Task: estimate the PBEsol result for tetragonal TaNbV2O10 in P4, No. 75.
Answer: calculated band gap 1.68 eV

Task: estimate the HSE06 result for BaSrZr2O6 in Amm2 (-2.4% uniaxial strain along [001]).
Answer: calculated band gap 4.68 eV

Q: What does PBEsol give for monoclinic Ga3AlO6 in Cm, No. 8 (+2% [010] uniaxial strain)?
A: The calculated band gap is 2.64 eV.
Measurements on Al0.5Ga1.5O3 (alloy, monoclinic beta, C2/m) find a band gap of 5.15 eV (film, XPS energy loss onset).

Q: What does PBE0 give for zincblende AlP?
A: The calculated band gap is 3.12 eV.
As measured, AlP (F-43m) has a band gap of 2.42 eV (298 K).

Q: What does PBE give for monoclinic AuCr2GaO4 in C2/m, No. 12 (remark: not the ground state)?
A: The calculated band gap is 0.00 eV.

Task: estimate the PBEsol result for rhombohedral Ga2TeSe in R-3m, No. 166.
Answer: calculated band gap 0.00 eV
Experiment gives GaTe0.5Se0.5 (alloy, monoclinic, C2/m) a band gap of 1.8 eV (nanostructure, photoluminescence).

Q: What does HSEsol give for monoclinic MnSb2S4 in C2/m (-1.5% biaxial strain in the (001) plane)?
A: The calculated band gap is 1.59 eV.
In the lab, unstrained MnSb2S4 (phase not stated) shows a band gap of 1.0 eV (600 to 750 K, thermal gap, electrical conductivity).

Task: estimate the vdW-DF-cx result for trigonal Li2TaO2 in P-3m1, No. 164.
Answer: calculated band gap 0.00 eV

Q: What does PBEsol give for cubic SrTiO3 in Pm-3m, No. 221 (+3% [111] uniaxial strain, lateral dimensions fixed)?
A: The calculated band gap is 1.74 eV.
Measurements on unstrained SrTiO3 (Pm-3m) find a band gap of 3.2 eV (bulk).

Task: estimate the LDA result for tetragonal SnSi4Ge5 in I-4m2, No. 119 (+1% [110] uniaxial strain).
Answer: calculated band gap 0.15 eV

Task: estimate the HSE03 result for pyrite-type PdS2.
Answer: calculated band gap 0.00 eV
In experiments on PdS2 (Pbca), the band gap is 0.7 eV.

Q: What does HSE06@PBE give for KI in Pm-3m?
A: The calculated band gap is 4.33 eV.
Experiment gives KI (rocksalt, Fm-3m) a band gap of 6.2 eV.